DFT results

Ca2MgSbBi in Cmc21 | hybrid DFT (HSE06) | unit-cell parameter a: 4.697 Å | b-axis length: 17.65 Å | lattice constant c: 7.383 Å | crystal density: 4.723 g/cm3 | ⟨dNN⟩: 3.012 Å | shortest interatomic distance: 2.852 Å
Mg3VO4 in Pm-3m, Mo(V), substituted fraction x = 1/4 | DFT (r2SCAN) | unit-cell parameter a: 4.250 Å | mean distance between the dopant and its 6 nearest neighbours: 2.175 Å | lattice volume change on a per-atom basis: 1.289 %
Cs2HfF4Cl2 in C2/m, Se(Cl), substituted fraction x = 1/8 | hybrid DFT (HSE06) | unit-cell parameter a: 13.56 Å | b-axis length: 6.557 Å | lattice constant c: 5.532 Å | mean nearest-neighbor distance dNN of the dopant site: 2.733 Å | lattice volume change on a per-atom basis: 2.233 %
SiSn in R3m, Sb(Sn) (site 2 of 5), dopant: Sb, 6.67% | DFT (r2SCAN) | unit-cell parameter a: 4.282 Å | lattice constant c: 51.72 Å | mean distance between the dopant and its 4 nearest neighbours: 2.643 Å | lattice volume change on a per-atom basis: 0.492 %
LaYIn6 in P4/mmm, Sr(La), substituted fraction x = 1/4 | DFT (r2SCAN) | unit-cell parameter a: 4.702 Å | lattice constant c: 9.383 Å | mean distance between the dopant and its 12 nearest neighbours: 3.355 Å | lattice volume change on a per-atom basis: 0.306 %
MgCdSe2 in Cm, Cl(Se) (site 5 of 6), substituted fraction x = 1/18 | DFT (r2SCAN) | unit-cell parameter a: 15.84 Å | b-axis length: 4.293 Å | lattice constant c: 10.20 Å | mean distance between the dopant and its 4 nearest neighbours: 2.771 Å | lattice volume change on a per-atom basis: 1.195 %
orthorhombic ZnGeN2 | DFT (PBEsol) | unit-cell parameter a: 5.459 Å | b-axis length: 6.420 Å | lattice constant c: 5.197 Å | crystal density: 6.054 g/cm3 | ⟨dNN⟩: 1.906 Å | shortest interatomic distance: 1.867 Å [lab value: a = 6.44, b = 5.467, c = 5.191 Å (ordered orthorhombic, wurtzite-derived, Pna21 setting, x-ray diffraction, on the paper's own axes)]
Sc3VRu4 in P4/mmm | DFT (r2SCAN) | unit-cell parameter a: 3.120 Å | lattice constant c: 12.74 Å | crystal density: 7.904 g/cm3 | ⟨dNN⟩: 2.678 Å | shortest interatomic distance: 2.618 Å
CeTiGe in P4/nmm | DFT (PBEsol) | unit-cell parameter a: 3.999 Å | lattice constant c: 7.734 Å | crystal density: 6.998 g/cm3 | ⟨dNN⟩: 2.786 Å | shortest interatomic distance: 2.682 Å [lab value: a = 4.143, c = 7.96 Å (powder X-ray diffraction)]
Sn5Ge9Si2 in Cm | DFT (r2SCAN) | unit-cell parameter a: 7.259 Å | b-axis length: 4.191 Å | lattice constant c: 27.68 Å
K2AgVSe4 in Fddd | hybrid DFT (HSE06) (remark: doubtful: a label or description may not fit the structure that was computed) | unit-cell parameter a: 13.58 Å | b-axis length: 6.035 Å | lattice constant c: 13.50 Å [lab value: a = 5.972, b = 13.302, c = 23.099 Å (diffraction, on the paper's own axes)]
α-BaZrP2O8 in C2/m, N(O) (site 3 of 3), substituted fraction x = 1/24 | hybrid DFT (HSE06) | unit-cell parameter a: 8.710 Å | b-axis length: 5.345 Å | lattice constant c: 7.939 Å | mean nearest-neighbor distance dNN of the dopant site: 1.636 Å | lattice volume change on a per-atom basis: 1.381 %
SrCaLa2In4 in R3m | DFT (r2SCAN) | unit-cell parameter a: 11.18 Å | lattice constant c: 27.46 Å
Y2V2O7 in C2/m | DFT (r2SCAN) | unit-cell parameter a: 6.689 Å | b-axis length: 9.394 Å | lattice constant c: 5.130 Å | crystal density: 4.109 g/cm3 | ⟨dNN⟩: 1.869 Å | angle between the a and c axes of the conventional cell: 100.9 deg
Sn3Ge5Se5Te3 in Cm, As(Se) (site 1 of 4), substituted fraction x = 1/10 | r2SCAN+rVV10 | unit-cell parameter a: 9.430 Å | b-axis length: 8.006 Å | lattice constant c: 12.15 Å | mean distance between the dopant and its 3 nearest neighbours: 2.626 Å | lattice volume change on a per-atom basis: -0.917 %
Zr4TiNbN6 in P3m1, O(N) (site 2 of 6), substituted fraction x = 1/24 | DFT (r2SCAN) | unit-cell parameter a: 3.181 Å | mean distance between the dopant and its 6 nearest neighbours: 2.336 Å | lattice volume change on a per-atom basis: 0.070 %
BaSrGeSe4 in P21/m, Bi(Ge), substituted fraction x = 1/4 | DFT (r2SCAN) | unit-cell parameter a: 7.202 Å | b-axis length: 7.138 Å | lattice constant c: 8.904 Å | mean distance between the dopant and its 4 nearest neighbours: 2.666 Å | lattice volume change on a per-atom basis: 2.714 %
CoPS in P21/c | DFT (r2SCAN) | unit-cell parameter a: 5.570 Å | b-axis length: 5.398 Å | lattice constant c: 5.538 Å | crystal density: 5.020 g/cm3 | ⟨dNN⟩: 2.191 Å | angle between the a and c axes of the conventional cell: 104.3 deg [lab value: CoPS (pyrite-type derivative): density = 5.08 g/cm³ (298 K, tetragonal, X-ray density)]
Mo2Zn9Al3 in P-3m1 | DFT (r2SCAN) | unit-cell parameter a: 5.427 Å | lattice constant c: 8.700 Å
Ta2CrFe3 in R-3m | DFT (PBEsol) | unit-cell parameter a: 4.805 Å | lattice constant c: 11.32 Å
RhCu5 in Pm | DFT (r2SCAN) | unit-cell parameter a: 2.609 Å | b-axis length: 4.207 Å | lattice constant c: 6.690 Å | crystal density: 9.696 g/cm3 | ⟨dNN⟩: 2.515 Å | average bond length from Rh to its 12 closest atoms: 2.587 Å
Mg2SeTe in Cm, In substituting for Mg (site 4 of 4), 1 in 16 | hybrid DFT (HSE06) | unit-cell parameter a: 14.61 Å | b-axis length: 4.436 Å | lattice constant c: 7.599 Å | mean distance between the dopant and its 4 nearest neighbours: 2.857 Å | lattice volume change on a per-atom basis: 1.597 %
Pt2Si in P31m, Re(Pt) (4-fold site), substituted fraction x = 1/18 | DFT (PBEsol) | unit-cell parameter a: 6.418 Å | lattice constant c: 3.606 Å | mean distance between the dopant and its 4 nearest neighbours: 2.411 Å | lattice volume change on a per-atom basis: 0.379 %
Pb5Zn5Se8Te2 in P1, As substituting for Se (site 8 of 8), 1 in 16 | DFT (r2SCAN) | unit-cell parameter a: 4.159 Å | b-axis length: 10.17 Å | lattice constant c: 15.38 Å | mean distance between the dopant and its 2 nearest neighbours: 2.401 Å | lattice volume change on a per-atom basis: -0.620 %
La2Pd5Zn2 in P4/mmm | DFT (r2SCAN) | unit-cell parameter a: 4.264 Å | lattice constant c: 9.348 Å
Pt2PdZn4 in I4/mmm | DFT (r2SCAN) | unit-cell parameter a: 6.171 Å | lattice constant c: 5.679 Å
Mo2Ga2C in P63/mmc | DFT (r2SCAN) | unit-cell parameter a: 3.049 Å | lattice constant c: 17.96 Å [lab value: a = 3.031, c = 18.11 Å]
CoAsO4 in Imma, Sn substituting for As, 1 in 4 | DFT (r2SCAN) | unit-cell parameter a: 5.808 Å | b-axis length: 5.594 Å | lattice constant c: 8.049 Å | mean distance between the dopant and its 6 nearest neighbours: 2.074 Å | lattice volume change on a per-atom basis: 4.567 %
Cd4Zn2S5Te in P1 | DFT (r2SCAN) | unit-cell parameter a: 4.090 Å | b-axis length: 6.770 Å | lattice constant c: 10.90 Å
LaNi2Al5 in Immm, Cu(Ni), substituted fraction x = 1/8 | DFT (r2SCAN) | unit-cell parameter a: 4.016 Å | b-axis length: 7.035 Å | lattice constant c: 9.660 Å | mean distance between the dopant and its 7 nearest neighbours: 2.496 Å | lattice volume change on a per-atom basis: 0.340 %
beta-Ge3N4, Se(Ge), substituted fraction x = 1/18 | hybrid DFT (HSE06) | unit-cell parameter a: 7.968 Å | lattice constant c: 3.119 Å | mean distance between the dopant and its 4 nearest neighbours: 1.965 Å | lattice volume change on a per-atom basis: 0.650 %
K2AgAuSe2 in Amm2 | DFT (r2SCAN) | unit-cell parameter a: 9.324 Å | b-axis length: 4.522 Å | lattice constant c: 7.762 Å | crystal density: 5.490 g/cm3 | ⟨dNN⟩: 2.877 Å | average bond length from Se to its 3 closest atoms: 2.599 Å